Computed values

PbTiTe3 (R3m)
functional: LDA
heat of formation: -0.49 eV atom⁻¹

Ni4SnBi12 (Im-3, No. 204)
functional: PBE
largest local magnetic moment (spin contribution): 0.000 μB

D022 TiAl3, at a pressure of 4.5 GPa
functional: PET-OMAD-S (machine-learned potential)
remark: without LO-TO splitting
highest Γ-point phonon frequency: 358 1/cm

wurtzite AlSb, -1.2% equibiaxial strain in (11-20)
functional: PBE
remark: doubtful
⟨ε_∞⟩: 11.63
direction-averaged n(0): 3.411
experimental value: unstrained AlSb (F-43m): electronic permittivity 10.24 (300 K), refractive index 3.2 (298 K)

ordered PbZr0.6Ti0.4O3 (R3m, No. 160), +1.2% equibiaxial strain in (0001)
functional: PBE
a-axis length: 5.882 Å
unit-cell parameter c: 36.04 Å
volumetric mass density: 7.592 g/cm^3
nearest-neighbor distance averaged over all atoms: 2.079 Å
d_min(O–first shell): 1.879 Å
maximum first-shell O–neighbour separation r_max: 2.452 Å

zinc-blende ZnS (F-43m, No. 216), +1.5% equibiaxial strain in (001)
functional: Stillinger-Weber (force field)
volume per atom: 20.0 Å³/atom
experimental value: unstrained ZnS (F-43m): volume 19.09 Å³/atom (diffraction)

Ni3Fe (Pmmn, No. 59)
functional: PBE
volume per atom: 11.1 Å³/atom
experimental value: Ni3Fe (Pm-3m): volume 11.14 Å³/atom (diffraction)

ordered Sc0.5In0.5N (C2/m, No. 12)
functional: GLLB-SC
calculated E_g: 2.85 eV

La2CdGeO6 (P4/mmm, No. 123)
functional: PW91
calculated E_g: 0.00 eV

PbZrO3 (P4mm, No. 99), +1.2% equibiaxial strain in (100)
functional: PBEsol
calculated E_g: 2.06 eV

PtNiGe (Pm, No. 6)
functional: PET-OMat-S (machine-learned potential)
remark: without LO-TO splitting
highest Γ-point phonon frequency: 294 1/cm

ordered Ba0.5Sr0.5PbO3 (P4/mmm, No. 123)
functional: PBE
volume per atom: 16.2 Å³/atom

SiCO4 (P2, No. 3)
functional: SevenNet-0 (machine-learned potential)
volume per atom: 9.9 Å³/atom

InAl5N5Sb (P3m1), +2% biaxial strain in the (0001) plane, other dimensions held
functional: PBEsol
DOS near E_F (about ±0.4 eV): 0.135 states/eV per atom
energy difference ΔE with respect to the unstrained lattice: 10.80 meV per atom
average in-plane stress (σ_xx + σ_yy)/2 (tensile > 0): 6.091 GPa

Zn3InAlO6 (R3m, No. 160), +1% equibiaxial strain in (0001)
functional: LAK
energy difference ΔE with respect to the unstrained lattice: 1.687 meV per atom
average in-plane stress (σ_xx + σ_yy)/2 (tensile > 0): 2.481 GPa

In2GaAlN4 (P3m1)
functional: GFN1-xTB (tight binding)
volume per atom: 14.9 Å³/atom

delafossite LuAgO2 (R-3m), +1.5% uniaxial strain along [11-20]
functional: optB88-vdW
volume per atom: 16.0 Å³/atom

YSn2 (Cmce, No. 64), in the YPb2 lattice
functional: PBEsol
nearest-neighbor distance averaged over all atoms: 3.153 Å
Sn-site bond distance averaged over the first neighbor shell: 3.404 Å

ZrMoN2 (P4/mmm, No. 123)
functional: r2SCAN
DOS near E_F (about ±0.2 eV): 0.611 states/eV per atom
average Fermi velocity: 5.258 10⁵ m/s

ordered NbAs0.5P0.5 (Imm2, No. 44), strained +1.5% in shear between [010] and [100]
functional: vdW-DF-cx
remark: doubtful
DOS near E_F (about ±0.2 eV): 0.176 states/eV per atom
average Fermi velocity: 3.093 10⁵ m/s

MoSn3S8 (R-3m, No. 166), -1.2% equibiaxial strain in (0001)
functional: r2SCAN
volume per atom: 22.8 Å³/atom

NbReS2Se2 (R3m, No. 160)
functional: PBE+D3(BJ)
volumetric mass density: 7.473 g/cm^3
nearest-neighbor distance averaged over all atoms: 2.467 Å
a-axis length: 3.314 Å
unit-cell parameter c: 35.12 Å
avg. NN distance at the Nb site (6 neighbors): 2.518 Å

Na2LiFeF6 (P-3m1, No. 164)
functional: r2SCAN
remark: doubtful
electron effective mass: 8.75 m0

Na2LiS3 (Amm2), -1% biaxial strain in the (001) plane
functional: RPBE
calculated E_g: 0.56 eV